crystal, symmetry, case, expt., theory, remark, result
Eu₂Co₄AsP₃, Amm2, -, -, PBEsol, -, calculated bandgap energy 0.00 eV
rhodium monoarsenide, P6₃/mmc, -, -, MACE-MPA-0 (machine-learned potential), without LO-TO splitting, maximum zone-center phonon frequency (no LO-TO splitting) 184 cm^-1
Sn₃PbSi₂, Imm2, -, -, r2SCAN+rVV10, -, DOS near EF (about ±0.2 eV) 0.042 states/eV per atom
Ta₂W₂Ag, I4/mmm, lattice parameters set to Ta₂W₂Ru values, -, r2SCAN, without LO-TO splitting, maximum zone-center phonon frequency (no LO-TO splitting) 205 cm^-1
LiRbNa2S2, P4mm, -, -, WC, doubtful, hole effective mass (harmonic mean over directions) 0.873 m₀
Zr₄PbGe, Imma, -, -, HISS, -, DOS near EF (about ±0.4 eV) 0.579 states/eV per atom
tin(IV) selenide, I4̄2d, -, -, HSE06, without LO-TO splitting, maximum zone-center phonon frequency (no LO-TO splitting) 247 cm^-1
Sn₄GeTe₅, I4, shear strain of +3.38% between the [100] and [001] directions, -, HSE06, -, calculated bandgap energy 0.42 eV
Li₂CdPbBr₆, R3, -, -, r2SCAN, -, calculated min. direct gap 3.626 eV
Zr₅Mo, C2/m, "+2.4% biaxial strain parallel to (001), zero out-of-plane strain", -, SG4, -, calculated bandgap energy 0.00 eV
Al₄S₄BrClI₂, P1, -, -, MACE-MPA-0+D3(BJ) (machine-learned potential), -, bulk modulus K 12 GPa
CuAl3P2Te2, P-4m2, -, -, r2SCAN, -, atomic volume 23.7 Å3/atom
Zr3Ti3Al2Si, P-62m, -, -, HISS, -, DOS near EF (about ±0.2 eV) 0.519 states/eV per atom
calcium tellurate, P2/c, -, -, r2SCAN, -, average Te-site bond length (6 nearest neighbors) 1.954 Å
HfTi4NbN6, P4/mmm, -, -, HSE06, -, DOS near EF (about ±0.4 eV) 0.339 states/eV per atom
NaLiCdTiO4, I-4, -1.5% biaxial strain in the (001) plane, -, r2SCAN, -, a-axis length 4.934 Å; lattice constant c 8.733 Å; density ρ 3.972 g/cc; average distance from each atom to its closest neighbor 1.947 Å; minimum distance from Li to its nearest neighbors 1.998 Å; longest Li bond length in the first coordination shell 1.998 Å
Ag₂Al, I4/mmm, -, -, EAM (force field), doubtful: it relaxed to a cell whose proportions differ from the given one's by over 8%, lowest zone-center optical phonon frequency (negative if imaginary) 131.2 cm^-1
Hf₄SnPbAs₆, I4̄2m, -, -, OFR2, -, DOS near EF (about ±0.4 eV) 0.393 states/eV per atom
Pd₂Pt₂Al, C2/m, -, -, HSE06, -, calculated bandgap energy 0.00 eV
CrMn₂Si, Fm3̄m, -, -, r2SCAN, -, elastic tensor component C44 150.8 GPa; Poisson's ratio (Hill) 0.289; isotropic aggregate VP 8.050 km s⁻¹; S-wave velocity of the polycrystalline material 4.385 km s⁻¹; θD from elastic constants 661.4 K
K2NaInBr4, P2/m, -, -, PBEsol, -, effective mass of electrons 0.55 m₀
half-Heusler YPdSb, F4̄3m, (001)-plane biaxial strain: -3.6%, -, MS1, -, total energy per atom referenced to zero strain 35.58 meV per atom; direction-averaged in-plane stress σip (positive for tension) -7.021 GPa
3C-silicon carbide, F4̄3m, "+1% biaxial strain parallel to (111), zero out-of-plane strain", -, r2SCAN, -, average distance from each atom to its closest neighbor 1.890 Å; minimum distance from Si to its nearest neighbors 1.890 Å; longest Si bond length in the first coordination shell 1.901 Å
Nb₂Mn₃Si, R3̄m, -, -, WC, -, DOS near EF (about ±0.2 eV) 1.041 states/eV per atom; spin polarization ratio near the Fermi energy 47.63 %; maximum local spin moment 0.960 μ_B
2H-AgInO2, P63/mmc, -, -, HSE06, -, density ρ 7.115 g/cc; average distance from each atom to its closest neighbor 2.108 Å; a-axis length 3.300 Å; lattice constant c 12.60 Å; average In-site bond length (6 nearest neighbors) 2.184 Å
double perovskite cesium silver antimony bromide, -, -, "band gap = 1.64 eV (double perovskite, indirect)", PBEsol, -, calculated bandgap energy 0.64 eV
NbAuAl, P6₃/mmc, -, -, HSE12, -, bulk modulus K 176 GPa
Mg₂Zn₂S₃Te, Amm2, at 2 GPa, -, r2SCAN, without LO-TO splitting, maximum zone-center phonon frequency (no LO-TO splitting) 405 cm^-1
WRu₂Li, Fm3̄m, lattice parameters set to WRu₂Zn values, -, r2SCAN, -, DOS near EF (about ±0.2 eV) 0.716 states/eV per atom; mean Fermi speed 4.172 10⁵ m/s; unscreened plasma energy averaged over polarisation directions 5.090 eV; directionally averaged resistivity–mean free path product 8.915 10⁻¹⁶ Ω m²
MgAgAs-type TiPtGe, -, at 12 GPa, "TiPtGe (F-43m) at ambient pressure: a = 5.935 Å (powder, diffraction)", r2SCAN, -, a-axis length 5.828 Å; density ρ 10.59 g/cc; average distance from each atom to its closest neighbor 2.524 Å; minimum distance from Ge to its nearest neighbors 2.524 Å; longest Ge bond length in the first coordination shell 2.524 Å; ΔV/V -6.000 %
TiAlC, P4/nmm, -, -, AM05, doubtful: it includes the strain energy of another functional's geometry, enthalpy of formation -0.49 eV per atom
Ba₂MgB₂O₆, R3̄m, -, volume = 12.38 Å³/atom (diffraction), PBEsol, -, atomic volume 12.2 Å3/atom